GGA-PBEsol gives famatinite (Cu₃SbS₄) (-1% axial strain in the [100] direction) an average volume per atom of 18.9 Å³ per atom. When unstrained Cu3SbS4 (I-42m) is measured, the volume is 19.49 Å³/atom (diffraction).

r²SCAN predicts that ZrNbSe4 [I-4m2] (-1% uniaxial strain along [001]) has a calculated VBM–CBM gap of 0.00 eV.

HSE gives CsCl-type LiPd a calculated VBM–CBM gap of 0.00 eV.

GGA-PBEsol gives tetragonal Zn₄Pt₃Rh [P4/mmm] a calculated VBM–CBM gap of 0.00 eV.

r2SCAN+SOC gives orthorhombic Nb₃B₄ [Immm] an average volume per atom of 10.5 Å³ per atom. In the lab, it shows a volume of 10.97 Å³/atom (diffraction).

r2SCAN+D3(BJ) predicts that monoclinic Tl₂RbKO₂ [Cm] ((010) in-plane biaxial strain of -1.6%) has a softest optical mode frequency at q = 0 (negative if unstable) of 54.10 cm-1, an average ε∞ of 4.672 and a directionally averaged long-wavelength refractive index of 2.162.

HSE predicts that Mg3TiRh4 [P4/mmm] has a calculated VBM–CBM gap of 0.00 eV.

r²SCAN predicts that In7N3Sb4 [R3] (at 6 GPa) has an average volume per atom of 22.9 Å³ per atom.

GGA-PBEsol predicts that orthorhombic Co₄NbTaB₄ [Cmmm] has an electronic density of states near the Fermi level (within about 0.4 eV) of 0.610 states/eV per atom, a Hill shear modulus of 192.9 GPa, a VRH Young's modulus of 479.5 GPa, a frequency of the highest optical mode at Γ in the computed cell of 665.4 cm-1, a ΔH_mix relative to NbCo₂B₂ (I4/mmm) and TaCo₂B₂ (I4/mmm) of -0.512 meV/atom and a Poisson's ratio νH in the Hill approximation of 0.243.

r²SCAN gives hexagonal AgBaP [P-6m2] an elastic stiffness c33 of 94.16 GPa, an elastic stiffness c44 of 26.05 GPa, a Poisson's ratio νH in the Hill approximation of 0.250, a polycrystalline longitudinal elastic wave velocity vl of 4.154 km/s, a transverse elastic wave velocity in the polycrystal of 2.399 km/s and a θD^el of 267.1 K.

MACE-MPA-0 (machine-learned potential) predicts that La2CuSi [Fm-3m] has a polycrystalline longitudinal elastic wave velocity vl of 3.560 km/s, a transverse elastic wave velocity in the polycrystal of 1.643 km/s and a θD^el of 188.5 K.

r2SCAN+D3(BJ) predicts that trigonal Zr₂SSeTe₂ [P3m1] (+1% axial strain in the [11-20] direction) has an average transverse strain of -0.203 %.

r²SCAN predicts that hexagonal MnCN₂ [P-6m2] has a hole effective mass (harmonic mean over directions) of 1.215 m_e, a Hill shear modulus of 31.37 GPa, a VRH Young's modulus of 85.54 GPa, an elastic stiffness c11 of 136.7 GPa, an elastic stiffness c12 of 54.33 GPa and an elastic stiffness c13 of 75.76 GPa.

GGA-PBEsol gives monoclinic VWNb₂C₄ [Cm] a θD^el of 616.7 K.

r²SCAN predicts that rhombohedral Fe₃Cd₂Si [R-3m] (remark: without LO-TO splitting) has a highest-frequency Γ mode without LO–TO splitting of 414 cm-1.

r²SCAN predicts that rhombohedral Ga₅N₂P₃ [R3m] has an average volume per atom of 16.5 Å³ per atom.

GGA-PBEsol predicts that stannite SnCoCu₂S₄ (remark: not the ground state) has an electronic density of states near the Fermi level (within about 0.2 eV) of 0.481 states/eV per atom, a degree of spin polarisation around EF of -48.07 % and a largest on-site spin moment of 1.817 μB.

HISS+SOC gives CSi3 [P3m1] an average volume per atom of 14.5 Å³ per atom.

optB88-vdW gives cubic antiperovskite AuCa₃N (remark: without LO-TO splitting) a highest-frequency Γ mode without LO–TO splitting of 334 cm-1.

HSE03 predicts that cubic Cu₃PSe₄ [P-43m] has a softest optical mode frequency at q = 0 (negative if unstable) of 49.58 cm-1.

GGA-PBEsol predicts that monoclinic Zn₂CdTe₃ [Cc] ((001) in-plane biaxial strain of -1.5%) (remark: doubtful) has an average ε∞ of 9.046 and a directionally averaged long-wavelength refractive index of 3.008.

LDA predicts that tetragonal GeSi₄C₅ [I-4m2] (remark: doubtful: it includes the strain energy of another functional's geometry) has a heat of formation of -0.16 eV/atom.

GGA-PBEsol predicts that monoclinic Al₂Ti [P2₁/m] (remark: doubtful: it relaxed to a cell whose proportions differ from the given one's by over 8%) has a λep of 0.421 and a 300 K electron mean free path of 4.757 nm.

r²SCAN predicts that hexagonal Ga₃Ir₂Ti₃ [P-62m] has an average volume per atom of 15.7 Å³ per atom.